CsAsO2 (P3121) by TPSS → volume 23 Å³/atom
trigonal Mo3Nb4W2 (P-3m1, trigonal), +1% biaxial strain in the (0001) plane by DFT (PBEsol) → volume 16 Å³/atom
monoclinic Br2GaI (C2/m, monoclinic) by rev-vdW-DF2 → volume 31 Å³/atom
cubic AuNi2Sn (F-43m, cubic) by PET-OMat-S (machine-learned potential) → volume 15 Å³/atom
monoclinic Cd4S3Te3Zn2 (Cm, monoclinic), -0.5% biaxial strain in the (001) plane by DFT (PBEsol) → volume 27 Å³/atom
trigonal CGeHfNb (P-3m1, trigonal) by DFT (r2SCAN) → volume 15 Å³/atom
triclinic C16H4F6P2Se2 (P-1, triclinic), at 3 GPa by HSE06+D3 → volume 11 Å³/atom
L12 Fe3Ga (Pm-3m, cubic), spins parallel by DFT (r2SCAN) → volume 12 Å³/atom [measured: Fe3Ga (Pm-3m): volume 12.67 Å³/atom (diffraction)]
cubic Ru2VZn (Fm-3m, cubic) by DFT (PBEsol) → volume 13 Å³/atom
rhombohedral Ba3Ga2O6 (R-3c, rhombohedral) by SevenNet-0+D3(BJ) (machine-learned potential) → volume 18 Å³/atom
tetragonal AlRu2Ti (P4/mmm, tetragonal) by DFT (PBEsol) → volume 14 Å³/atom
Nb5MoSn2 (P-4m2) by SOGGA11 → volume 18 Å³/atom
tetragonal Al2LaO6Ti (P4/mmm, tetragonal) by DFT (r2SCAN) → volume 10 Å³/atom
η-AuSn4 (Ccce, orthorhombic), +2% uniaxial strain along [010] by PET-MAD-S 1.6 (machine-learned potential) → volume 26 Å³/atom [measured: unstrained AuSn4 (Aea2): volume 24.84 Å³/atom (diffraction)]
rhombohedral Ba2Ni3Pt (R-3m, rhombohedral), -2% uniaxial strain along [0001] by DFT (r2SCAN) → volume 19 Å³/atom
orthorhombic Ge2Ni4Si2Ti3 (Immm, orthorhombic) by SevenNet-0 (machine-learned potential) → volume 13 Å³/atom
cubic MoPt3 (Pm-3m, cubic) by DFT (r2SCAN) → volume 15 Å³/atom
monoclinic C2I4O2Pt2 (C2/c, monoclinic) by r2SCAN+D3(BJ) → volume 29 Å³/atom
Ba3In2O6 (I4/mmm) by PET-OMAD-S (machine-learned potential) → volume 17 Å³/atom [measured: volume 17.33 Å³/atom (diffraction)]
trigonal Hg5MgS2Te4 (P3m1, trigonal), -1.2% biaxial strain in the (0001) plane by DFT (LDA) → volume 30 Å³/atom
tetragonal CoPt4 (I4/mmm, tetragonal), +1.6% biaxial strain in the (001) plane by DFT (PBEsol) → volume 14 Å³/atom
orthorhombic lanthanum titanium trioxide (Pnma, orthorhombic), -1.6% uniaxial strain along [001] by DFT (PBEsol) → volume 12 Å³/atom [measured: unstrained LaTiO3 (Pnma): volume 12.52 Å³/atom (diffraction)]
SrCu2O3 (Pmmn), -1% uniaxial strain along [001] by DFT (PBEsol) → volume 13 Å³/atom
trigonal Cd7Sn2 (P-31m, trigonal) by DFT (r2SCAN) → volume 23 Å³/atom